First-principles data

alpha-thallium
functional: revPBE+D3(BJ)
volume: 29.6 Å³ per atom
experiment: volume 28.57 Å³/atom (297 K, diffraction)

ordered InP0.8As0.2 [R3m, #160], +6.75% shear strain between [0001] and [1-100]
functional: r2SCAN meta-GGA
hole mass (harmonic mean over directions): 0.138 m_e
energy relative to the unstrained cell: 10.23 meV/atom
shear stress: 1.835 GPa

TiTaCoAl [Pmmm]
functional: DFT (PBE)
formation energy: -0.23 eV per atom

TaTi [P-3m1, #164]
functional: PBE+D3(BJ)-ATM+SOC
volume: 17.5 Å³ per atom

Li2Be2CTe [P4mm], at 10 GPa
functional: r2SCAN+D3(BJ)
density of states within about 0.2 eV of the Fermi level: 0.147 states/eV per atom

LuYLa2O6 [Pm, #6], -1.5% uniaxial strain along [100]
functional: DFT (PBE)
energy relative to the unstrained cell: 1.198 meV/atom
uniaxial stress, positive in tension: -1.565 GPa

BiGaO2Te [I4mm, #107], on the lattice of ScBiO2Te
functional: DFT (PBE)
remark: doubtful
mean distance from the Ga site to its 4 nearest neighbours: 2.093 Å

NaMoCs2F6 [Fm-3m, #225]
functional: DFT (PBE)
remark: doubtful
mean electron effective mass: 7.57 electron masses